{"compound": "SrRuGa", "space_group": "P4/nmm", "method": "MS-B86bl", "volume per atom [Å³ per atom]": 24.3}
{"compound": "Mg₄ZrAg", "space_group": "P4/mmm", "method": "SCAN", "volume per atom [Å³ per atom]": 20.5}
{"compound": "Y₂O₂Te", "space_group": "P-3m1", "method": "hybrid DFT (HSE06)", "volume per atom [Å³ per atom]": 18.8}
{"compound": "Cu₂SnS₃", "space_group": "Imm2", "measured": "Cu2SnS3 (Cc): volume 20.06 Å³/atom (293 K, diffraction)", "method": "DFT (r2SCAN)", "volume per atom [Å³ per atom]": 20.0}
{"compound": "CaBi₂HfO₆", "space_group": "R3", "system": "-3.6% biaxial strain in the (0001) plane", "method": "MN15", "volume per atom [Å³ per atom]": 14.1}
{"compound": "InAl₄P₅", "space_group": "R3m", "method": "DFT-PBEsol", "volume per atom [Å³ per atom]": 21.4}
{"compound": "Fr2MoOCl5", "space_group": "I4mm", "method": "hybrid DFT (HSE06)", "volume per atom [Å³ per atom]": 33.3}
{"compound": "CuAgSn₈", "space_group": "C222", "method": "hybrid DFT (HSE06)", "volume per atom [Å³ per atom]": 24.8}